1. SrCa$_{5}$Se$_{6}$ (C2/m): HISS computed band gap 3.45 eV
2. antiperovskite Mn4N (Pm-3m), H substituting for N, 1 in 7: r²SCAN lattice constant a 3.982 Å, mean distance from the doped site to its 6 nearest neighbours 1.964 Å, change in volume per atom -0.271 %
3. Hf$_{2}$VSnS$_{8}$ (P2/m), neutral Hf vacancy (Vac$_{Hf}$), 36-atom cell: r²SCAN net spin moment of the cell 1 μB, largest spin moment on one atom 0.301 μB
4. Sc$_{2}$AgAuSn$_{2}$S$_{8}$ (Imm2): PBEsol bulk modulus 78 GPa
5. PdAu$_{5}$In$_{2}$ (Pbam), Sn-on-In substitution (Sn$_{In}$), 1 in 8: r²SCAN density of states within about 0.4 eV of the Fermi level 0.340 states/eV per atom
6. MgAl$_{2}$O$_{4}$ (magnesium aluminate) (Cmcm), Pd-on-Al substitution (Pd$_{Al}$), 1 in 12: HSE06 computed widest gap near the Fermi level 2.445 eV, computed gap between filled and empty levels 2.316 eV, net spin moment of the cell 1 μB, largest spin moment on one atom 0.609 μB
7. Ga$_{2}$PAs (R$\bar{3}$m): LDA energy of formation -0.21 eV/atom
8. K$_{3}$RbAl$_{4}$As$_{4}$O$_{2}$ (P1): r²SCAN energy of mixing from Rb2Al2As2O and K2Al2As2O in the C2/m structure 2.461 meV/atom
9. Mo2Si (I4/mcm): HSE06 density of states within about 0.4 eV of the Fermi level 0.566 states/eV per atom
10. Hf$_{2}$Zn(100) surface (I4/mmm), 6.4 Å film: r²SCAN work function 3.95 eV
11. HZn$_{2}$BO$_{4}$ (P2$_{1}$): HSE06 computed widest gap near the Fermi level 4.880 eV, computed gap between filled and empty levels 4.880 eV; vs lab value: band gap = 5.33 eV (powder, 295 K, diffuse reflectance)
12. Fe$_{3}$CoNi(110) surface (P4mm), 5.2 Å film: HSE06 computed band gap 0.00 eV